Simulation summary

potassium thulium neptunium sulfide K$_{3}$Tm$_{3}$NpS$_{8}$ in No. 166 by r2SCAN+rVV10 → V$_{zz}$ at the K nucleus -1.88 ×10²¹ V/m², η$_{Q}$(K) 0.45, unsigned quadrupole coupling constant (QCC) of K 2.74 MHz, highest nuclear quadrupole resonance frequency of potassium 1.41 MHz
Pd$_{12}$In$_{3}$Ga intermetallic in No. 123 by r2SCAN → Pd 4d orbital occupancy per atom 9.3, palladium 4d band centre (filled states only, Fermi level at zero) -2.54 eV, In 5s orbital occupancy per atom 1.1, indium 5s band centre (filled states only, Fermi level at zero) -6.00 eV, In 5p orbital occupancy per atom 1.9, indium 5p band centre (filled states only, Fermi level at zero) -3.61 eV
SrCd2As2 in P-3m1 by r2SCAN+rVV10 → energy separation ΔE to the next valence band 0.00 eV
C4H6N6O5 in P21 by HSE06 → calculated VBM–CBM gap 3.35 eV
calcium nickel palladium germanide Ca$_{2}$NiPd$_{3}$Ge$_{4}$ in No. 115 by r2SCAN → Bader volume averaged over Ca sites 13.8 Å3, Bader volume averaged over Ni sites 15.6 Å3, Bader volume averaged over Pd sites 21.5 Å3, Bader volume averaged over Ge sites 18.7 Å3
In2CrWO8 in Cmmm by r2SCAN+U → second-order elastic constant C$_{44}$ 47.8 GPa, second-order elastic constant C$_{55}$ 130 GPa, second-order elastic constant C$_{66}$ 29.9 GPa
Mn$_{6}$Fe$_{2}$Co intermetallic in No. 11 by r2SCAN → max. atomic-sphere spin moment m$_{s}$ 3.57 μ_B
potassium thulium selenide KTmSe$_{2}$ in No. 166 by r2SCAN+rVV10 (remark: 4f levels left out) → distance to the convex hull 0.0 meV per atom, density ρ 5.50 g/cm^3
C$_{10}$H$_{20}$O$_{4}$ in No. 2 by r2SCAN + spin-orbit coupling → SOC-corrected r2SCAN band gap 5.84 eV
potassium palladium oxide K$_{2}$PdO$_{2}$ in No. 71 by r2SCAN → average net Bader charge per K atom 0.80 e, average net Bader charge per Pd atom 0.67 e, average net Bader charge per O atom -1.13 e
Ti$_{4}$PSe$_{5}$ in No. 12 by r2SCAN → second-order elastic constant C$_{46}$ -6.8 GPa
CaAuZn2Ga in Imm2 by r2SCAN → DOS at E$_{F}$ with SOC 0.44 per eV per atom
half-Heusler HfCoSb by r2SCAN → shear elastic modulus 91.5 GPa, elastic modulus (E) 229 GPa, Poisson ratio 0.25, density ρ 10.9 g/cm^3, hydrostatic bulk modulus 153 GPa, universal anisotropy 0.13; vs measured: Young's modulus 192 GPa (sound velocities)
YAuGa$_{5}$ intermetallic in No. 123 by r2SCAN → unscreened Drude plasma energy 6.00 eV, lowest of the three principal unscreened plasma energies 4.60 eV, lowest bulk plasmon energy 13.91 eV, −ε$_{1}$/ε$_{2}$ at 633 nm 0.15, opaque-surface solar absorptance α$_{sol}$ 29 %, visible light transmission (VLT) through a 10 nm film 14 %
NdCd in Pm-3m by r2SCAN → plasma energy 4.02 eV, root-mean-square Fermi velocity 4.34 ×10⁵ m/s, ρ$_{0}$ × λ 14.6 ×10⁻¹⁶ Ω m², spin polarisation of the current -25 %
TiMo$_{7}$ intermetallic in No. 166 by r2SCAN → unscreened Drude plasma energy 6.28 eV, lowest of the three principal unscreened plasma energies 6.15 eV, lowest bulk plasmon energy 11.12 eV, −ε$_{1}$/ε$_{2}$ at 633 nm 0.10, opaque-surface solar absorptance α$_{sol}$ 33 %, visible light transmission (VLT) through a 10 nm film 15 %